Formula	Symmetry	System	Method	Remark	Calculated Eg [eV]	experiment
ordered Ga₀.₅Al₀.₅N	P4/mmm	(001) in-plane biaxial strain of +1.2%	HSE06@PBE	-	2.28	-
NaCl-type potassium iodide	-	-	PBE0@PBE	-	5.71	band gap 6.3 eV (direct)
9R elemental lithium	-	[112̄0]–[0001] shear strain: +3.38%	AM05	-	0.00	unstrained Li (R-3m): band gap 0 eV (a metal, no gap)
HfV₃N₄	P4/mmm	-	PBEsol	-	0.00	-
AlBNAs	R3m	-2% uniaxial strain along [0001]	PBEsol	-	0.29	-
yttrium hexaboride (YB₆)	Pm3̄m	same cell size and shape as LaB₆	PBEsol	-	0.00	-
TiSiC2	P3m1	+2% uniaxial strain along [1-100]	revPBE	doubtful: the k-points may have missed a band edge, or a crossing of bands	1.12	-
B1 lithium chloride	-	+3% biaxial strain in (110), no Poisson relaxation	PBE	-	6.03	unstrained LiCl (rock-salt, Fm-3m): band gap 9.5 eV (approximate)
nantokite (copper monochloride)	-	-	PBEsol0	-	2.36	band gap 3.4 eV (direct)
alpha-caesium chloride	-	1.5 GPa	PBEsol	-	5.11	CsCl (CsCl type, Pm-3m) at ambient pressure: band gap 8.3 eV (mostly low-temperature values)
Ca₃BN₃	P4/mmm	(001) in-plane biaxial strain of -1.2%	PBE+rVV10L	-	0.45	-
ordered Sc₀.₅In₀.₅N	P4/mmm	3 GPa	SCAN	-	1.07	-
BeTe	F-43m	at 4 GPa	PBE0@PBE	-	3.08	BeTe (F-43m) at ambient pressure: band gap 2.8 eV (indirect)
cubic lutetium dihydride	-	(001) in-plane biaxial strain of +0.75%	vdW-DF-cx	-	0.00	unstrained LuH2 (Fm-3m): band gap 0 eV (a metal, no gap)
wurtzite BP	P63mc	-	HSE03	-	1.54	BP (F-43m): band gap 2.0 eV (300 K)
NaCl-type lithium iodide	-	1 GPa	r²SCAN	-	5.06	LiI (Fm-3m) at ambient pressure: optical gap 5.94 eV (lowest exciton peak)
AuCu3-type ScGa₃	-	-	r²SCAN+rVV10	-	0.00	band gap 0 eV (a metal, no gap)
thallium bismuth ditelluride (TlBiTe₂)	R3̄m	-	r²SCAN+rVV10	-	0.45	-
antifluorite dimagnesium silicide	-	(001) in-plane biaxial strain of -1.5%	B3LYP	-	1.24	unstrained Mg2Si (antifluorite, Fm-3m): band gap 0.77 eV (0 K)
delafossite silver indium oxide	R3̄m	-	WC	-	0.18	optical gap 2.1 eV (from a Tauc plot, at an unstated temperature, by diffuse reflectance, on a powder)
2H-SiC	P63mc	-2.25% biaxial strain in the (10-10) plane	PBE	-	2.19	unstrained SiC (2H, P63mc): band gap 3.2 eV
VNbCN	R3m	-	PBEsol	-	0.00	-
hexagonal diamond elemental silicon	P6₃/mmc	(101̄0) in-plane biaxial strain of +1.5%	r²SCAN	-	0.44	unstrained Si (4-layer polytype, P63/mmc): band gap 1.2 eV (optical transmission)
ordered Na₀.₇₅Li₀.₂₅Cl	Pm3̄m	-	r²SCAN	-	6.25	-
MgZn3Se4	P-43m	-	PBEsol	-	1.47	-
caesium potassium antimonide (CsK₂Sb)	Fm3̄m	-	PBE0@PBE	-	2.18	band gap 1.0 eV
SrMg₂N₂	P3̄m1	-	r²SCAN	-	2.42	-
boron nitride (BN)	P6̄m2	-	HSE06@PBE	-	5.68	optical gap 6.04 eV (deep-UV cryogenic micro-photoluminescence of the exciton)
alpha-GeTe	R3m	-1.6% biaxial strain in the (0001) plane	HSE06@PBE	-	0.62	unstrained GeTe (R3m): optical gap 0.8 eV (crystalline, approximate absorption edge, probably Burstein-shifted above the true gap)
CaAl₂C₂	P3̄m1	-	TPSS	-	0.83	-
HfTiCN	P4/mmm	-	r²SCAN	-	0.00	-
HfSc₃N₄	Pm3̄m	-	SCAN	-	0.00	-